Computed values

compound & space group & system & method & remark & largest on-site spin moment [Bohr magnetons] & experiment \\
\hline
Mg4Zn11FeSe8Te8 & P3m1 & - & TM & - & 3.265 & - \\
Cr2TeO6 & P42/mnm & (001) surface, 18.3 Å film & r²SCAN+rVV10 & - & 2.568 & - \\
(001)-oriented scheelite-type EuVO₄ surface & - & thickness t = 8.5 Å & r2SCAN & - & 6.056 & - \\
Sr₃Ti₂RuO₉ & P3̄m1 & - & HSE06 & - & 1.498 & - \\
In₄GaAs₅ & Cm & neutral vacancy on the indium sublattice (V(In)) (site 4 of 4), supercell of 30 atoms & r2SCAN & - & 0.255 & - \\
(112̄0)-oriented LiRaFeF₆ surface & P312 & thickness t = 5.3 Å & PBEsol & - & 3.947 & - \\
Ti3V2C5 & - & (010) film, about 8 Å thick, with Cr for the outermost Ti & BLYP & doubtful & 0.766 & - \\
(100)-oriented Cs₂NiBr₅ surface & I4mm & thickness t = 15.0 Å & HSE06 & - & 1.156 & - \\
Sr₂CrNbO₆ & C2/m & - & r²SCAN+rVV10 & not the ground state & 2.482 & - \\
delafossite LaCuO₂ & R3̄m & bismuth atom occupying a copper lattice site (Bi(Cu)), on 1 of 8 sublattice sites & DD-RSH-CAM & doubtful: the result may have an error that comes from the set-up or the analysis & 0.443 & - \\
(001)-oriented VNbO₄ surface & I4₁/a & thickness t = 7.6 Å & PBEsol & - & 1.449 & - \\
BaHo₂PdO₅ & P4/mbm & - & mTASK & - & 3.902 & - \\
InCrO3 & Pnma & (100) surface, 5.4 Å film & r²SCAN+rVV10 & not the ground state & 2.454 & - \\
CsVI₃ & P6₃/mmc & - & r²SCAN+D3(BJ) & not the ground state & 2.785 & ordered moment 1.64 μB (for V, neutron diffraction) \\
(010)-oriented MnFeGe surface & Pmmn & thickness t = 3.8 Å & PBEsol & - & 3.111 & - \\
LaGd₂Al₃F₁₈ & Immm & - & HISS & - & 6.913 & - \\
Mg₂CoBr₆ & P3̄1m & two-dimensional structure, 1 ML & HSEsol & - & 2.649 & - \\
gillardite (H₆Cu₃NiO₆Cl₂) & - & - & LDA & - & 1.335 & - \\
VMoTaO6 & P-421m & (100) surface, 4.8 Å film & PBEsol & doubtful: differences from other cells or methods may come from unequal k-meshes, smearings or other settings & 0.796 & - \\
CuTa2O6 & Imm2 & - & WC & - & 0.540 & - \\
HfZrSn2Se8 & P-3m1 & P substituting for Se (site 2 of 4), 1 in 24 & r²SCAN+D3(BJ) & - & 0.144 & - \\
Mn₃Sn₂Se₂ & R3̄m & - & HSE06 & - & 3.499 & - \\
BaSr₂Cu & - & thin film exposing the (112̄0) face, about 9 Å thick, orientation given in the ordered crystal's axes, with europium in place of the outermost barium & HSE06 & - & 7.339 & - \\
CuMoO₄ & Cmcm & - & PBEsol+U & - & 0.721 & - \\
CrSnO₄ & I4̄m2 & - & HSEsol & - & 1.957 & - \\
(100)-oriented WCoPt₂ surface & I4/mmm & thickness t = 5.7 Å & r²SCAN+rVV10 & - & 2.026 & - \\
Sr₂RuAlO₆ & Fm3̄m & - & N12 & not the ground state; doubtful: the moment doesn't fit the electron count, so bands are partly filled on this k-mesh & 1.700 & - \\
hexagonal InGaO3 & P63/mmc & Be substituting for Ga, 1 in 6 & DSH & - & 0.613 & - \\
2H-WS2 & P63/mmc & Co substituting for W, 1 in 8 & DD-RSH-CAM & - & 2.678 & - \\
LiFeSn₂O₆ & C2/c & - & TASK & not the ground state & 4.210 & - \\
Sn2NiF6 & P-3 & sheet, 2 layers & HSE06 & - & 1.794 & - \\
(100)-oriented Fr₂MoOCl₅ surface & I4mm & thickness t = 14.5 Å & PBEsol & - & 0.442 & - \\